DFT results

When Ba$_2$O$_6$SbTl in P4/mmm (ordered, space group P4/mmm, 67% unlike pairs) is calculated with r²SCAN, the volume is 15.1 Å³/atom. We ran AM05 on CoInNi$_2$ in I$\bar{4}$m2 (remark: doubtful: it includes the strain energy of another functional's geometry) and found that its energy of formation is 0.10 eV/atom. When GaO$_2$SbSe in P4mm ((001)-plane biaxial strain: -0.75%) is calculated with HSE06, the theoretical smallest direct gap is 2.775 eV, the median energy of the optical transitions is 5.675 eV, the energy relative to the unstrained cell is 1.605 meV/atom and the mean in-plane stress, positive in tension is -1.920 GPa. We ran WC on HfMn$_3$Zn$_8$ in P3m1 and found that its density of states within about 0.4 eV of the Fermi level is 0.615 states/eV per atom, its spin polarisation near the Fermi level is -58.66 % and its largest spin moment on one atom is 3.838 μB. We ran r²SCAN on FeO$_6$Pb$_2$Ta in P4/mmm ((110)-plane biaxial strain: -3.6%) (remark: not the ground state) and found that its lattice constant a is 3.974 Å, its lattice constant c is 7.812 Å, its density is 10.08 g/cm³, its mean distance to the nearest neighbour is 2.096 Å, its shortest distance from Fe to its first shell of neighbours is 1.970 Å and its longest distance from Fe to its first shell of neighbours is 1.987 Å. We ran GFN1-xTB (tight binding) on SC16 AsGa and found that its volume is 22.1 Å³/atom. Experimentally, AsGa (F-43m) has a volume of 22.59 Å³/atom (diffraction). When Co$_3$CuPt$_2$ in C2/m ((001)-plane biaxial strain: -2.25%) is calculated with MACE-MPA-0 (machine-learned potential), the volume is 12.7 Å³/atom. We ran PET-OMat-S (machine-learned potential) on CrFe$_3$Nb$_2$ in P6$_3$/mmc (-1.2% strain applied along the [0001] axis) and found that its volume is 13.0 Å³/atom. We ran r²SCAN on CuPbSe$_3$Sn in P2$_1$/m and found that its density of states within about 0.4 eV of the Fermi level is 0.374 states/eV per atom. When Au4Pd4Ge in I4/mmm is calculated with HSE12s, the volume is 16.3 Å³/atom. We ran r²SCAN on Co$_2$FeSn in P4/mmm and found that its energy of formation is -0.01 eV/atom. When Au$_2$InSb$_3$ in Imm2 is calculated with PBEsol, the volume is 27.3 Å³/atom.